First-principles data

With PBE+D4, we obtain for MgCdS2 (R-3m) (-1.6% uniaxial strain along [11-20]) a volume of 18.6 Å³/atom.

Calculations on Bi2Sb (C2/m) with MACE-MPA-0 (machine-learned potential) yield a volume of 35.5 Å³/atom.

With DFT (PBE), we obtain for Pt2Ni2GeSi3 (Pm) a volume of 14.2 Å³/atom.

Experiment gives Ag (P63/mmc) a volume of 18.04 Å³/atom (diffraction). With SevenNet-0 (machine-learned potential), we obtain for 4H-elemental silver (P63/mmc) a volume of 18.1 Å³/atom.

Calculations on Al4PSb2As (Pmm2) with DFT (PBEsol) yield a volume of 25.3 Å³/atom.

Experimentally, unstrained BN (F-43m) has a volume of 5.91 Å³/atom (diffraction). Calculations on BN (boron nitride) (Fmm2) (uniaxial strain ∥ [100]: -2.4%) with rev-vdW-DF2 yield a volume of 8.8 Å³/atom.

Calculations on Co3Pt2Cu3 (P4mm) ((001) in-plane biaxial strain of -2%) with SevenNet-l3i5 (machine-learned potential) yield a volume of 12.3 Å³/atom.

With SevenNet-l3i5 (machine-learned potential), we obtain for GaAlB2As4 (Pmm2) (remark: doubtful: it relaxed to a cell whose proportions differ from the given one's by over 8%) a volume of 19.1 Å³/atom.